First-principles data

MS2 predicts that Ga2CdNb in P4/mmm (on the lattice of HfCdGa2) has a D(E) averaged from about 0.2 eV below to about 0.2 eV above E_F of 0.587 states/eV per atom and an average Fermi velocity of 4.625 10⁵ m/s.
MACE-MPA-0 (machine-learned potential) predicts that ZrMn2As2 in I4/mmm (remark: doubtful: it relaxed to a cell whose proportions differ from the given one's by over 8%) has an elastic constant C44 of 49.31 GPa and a Poisson's ratio from the Hill-averaged bulk and shear moduli of 0.361.
r2SCAN+D4 predicts that BaCa in P4/mmm has a D(E) averaged from about 0.2 eV below to about 0.2 eV above E_F of 1.695 states/eV per atom and an average Fermi velocity of 2.418 10⁵ m/s.
BEEF-vdW predicts that V2PtS4Se2 in C2/m has a mean atomic volume of 20.1 Å3/atom.
DFT (r2SCAN) predicts that Sc2PbSb in R-3m has a lowest zone-center optical phonon frequency (negative if imaginary) of 88.42 cm⁻¹.
When unstrained VO2 (rutile, P42/mnm) is measured, a = 4.551, c = 2.851 Å (346 K). When unstrained VO2 (tetragonal, P42/mnm) is measured, the density is 4.65 g/cm³ (theoretical density). DFT (r2SCAN) predicts that rutile VO2 (+2% uniaxial strain along [110]) has a lattice parameter a of 4.588 Å, a length of lattice vector c of 2.814 Å, a crystal density of 4.652 g/cm^3, a mean NN distance of 1.910 Å, a shortest O–neighbor distance in the first coordination shell of 1.903 Å and a longest O bond length in the first coordination shell of 1.974 Å.
r2SCAN+rVV10 predicts that Co2N in Pnnm (+0.8% biaxial strain in the (001) plane) has a D(E) averaged from about 0.2 eV below to about 0.2 eV above E_F of 0.789 states/eV per atom, a ΔE vs. the undeformed cell of 1.452 meV/atom and an average in-plane normal stress (+ tensile, − compressive) of 3.324 GPa.
Experimentally, SiO2 (amorphous, fused silica) has a band gap of 9.0 eV (298 K). hybrid DFT (HSE06) gives β-cristobalite SiO2 in I-42d a calculated electronic band gap of 7.60 eV.
hybrid DFT (HSE06) gives CoNdSi3 in I4mm a D(E) averaged from about 0.2 eV below to about 0.2 eV above E_F of 0.644 states/eV per atom, a near-E_F spin polarization of 64.96 % and a max. atomic spin moment m_s of 3.226 Bohr magnetons.
hybrid DFT (HSE06) gives HfTiZrN3 in Imm2 (on the lattice of ZrTiNbN3) a D(E) averaged from about 0.2 eV below to about 0.2 eV above E_F of 0.301 states/eV per atom.
AK13 gives SnMgAsP in I2_12_12_1 an electron effective mass of 0.28 mₑ.
DFT (r2SCAN) predicts that TiTaZn4 in P4/mmm has a phonon-limited basal-plane resistivity at 300 K of 9.839 micro-ohm cm, a c-axis resistivity due to electron-phonon scattering at 300 K of 25.38 micro-ohm cm, a λ of 0.252 and a 300 K electron mean free path of 12.44 nm.
TASK gives WMgS4 in P2/c (-4.5% biaxial strain in the (100) plane) a calculated minimum direct band gap of 0.516 eV.
DFT (PBEsol) gives NaMg4SbBi2 in P4/mmm a lowest zone-center optical phonon frequency (negative if imaginary) of 28.90 cm⁻¹.
optB88-vdW predicts that ordered Zr3Mo0.5W1.5 in Amm2 has a D(E) averaged from about 0.2 eV below to about 0.2 eV above E_F of 1.477 states/eV per atom.
r2SCAN+D3(BJ) predicts that CaMgGe in F-43m (remark: doubtful: it includes the strain energy of another functional's geometry) has a formation energy from the elements of -0.58 eV atom⁻¹.
SevenNet-0 (machine-learned potential) gives CoLaSi in P4/nmm a mean atomic volume of 20.1 Å3/atom.
DFT (PBEsol) gives MgSbSeSI in C2/m an electron effective mass of 0.30 mₑ.
As measured, unstrained MoP (P-6m2) has a band gap of 0 eV (a metal, no gap). DFT (PBEsol) predicts that hexagonal MoP (+0.75% shear strain between [11-20] and [1-100]) has a calculated electronic band gap of 0.00 eV.
HISS gives NiIrZrSi2 in I-4m2 a lowest zone-center optical phonon frequency (negative if imaginary) of 142.8 cm⁻¹.
DFT (r2SCAN) predicts that Zn3CdCsAs3 in Pmm2 has a mean atomic volume of 24.6 Å3/atom.
DFT (r2SCAN) predicts that Hf2Ge in I4/mcm (+3% uniaxial strain along [100]) has a mean atomic volume of 19.5 Å3/atom.
DFT (PBEsol) gives IrCoCu2S4 in Pm a formation energy from the elements of -0.33 eV atom⁻¹.
DFT (PBEsol) gives La2YMgO in P4/mmm an electrical resistivity at 300 K of 32.7 micro-ohm cm.
DFT (PBEsol) predicts that AlNbTaTi in F-43m (remark: without LO-TO splitting) has a highest-frequency Γ mode without LO–TO splitting of 309 cm⁻¹.
hybrid DFT (HSE06) predicts that ZnPt2Zr in P4/mmm has an incompressibility of 186 GPa.
HISS predicts that ordered SrMg0.5Zn0.5 in P4/mmm (+2.25% shear strain between [100] and [001]) has a calculated electronic band gap of 0.00 eV.
In the lab, SnO (P4/nmm) at ambient pressure shows a smallest direct gap of 2.5 eV. TPSS predicts that SnO in Pca2_1 (at 4 GPa) (remark: doubtful: the cell's symmetry or starting geometry may have kept it from a lower structure) has a calculated minimum direct band gap of 1.595 eV.
DFT (r2SCAN) gives In5NP4 in R3m (+3% uniaxial strain along [0001]) a ΔE vs. the undeformed cell of 7.992 meV/atom and a longitudinal stress in uniaxial tension (+) or compression (−) of 3.632 GPa.
PET-OMat-S (machine-learned potential) gives Ni2Ir3 in C2/m a mean atomic volume of 13.1 Å3/atom.
DFT (r2SCAN) gives VNbP2 in Pmc21 a crystal density of 5.716 g/cm^3, a mean NN distance of 2.406 Å, a lattice parameter a of 3.288 Å, a lattice constant b of 6.263 Å, a length of lattice vector c of 5.807 Å and a ⟨d_NN⟩ (Nb site, 10-fold coordination) of 2.724 Å.
DFT (r2SCAN) predicts that Al3CoCr2 in P4/mmm (remark: not the ground state) has a mean atomic volume of 13.1 Å3/atom.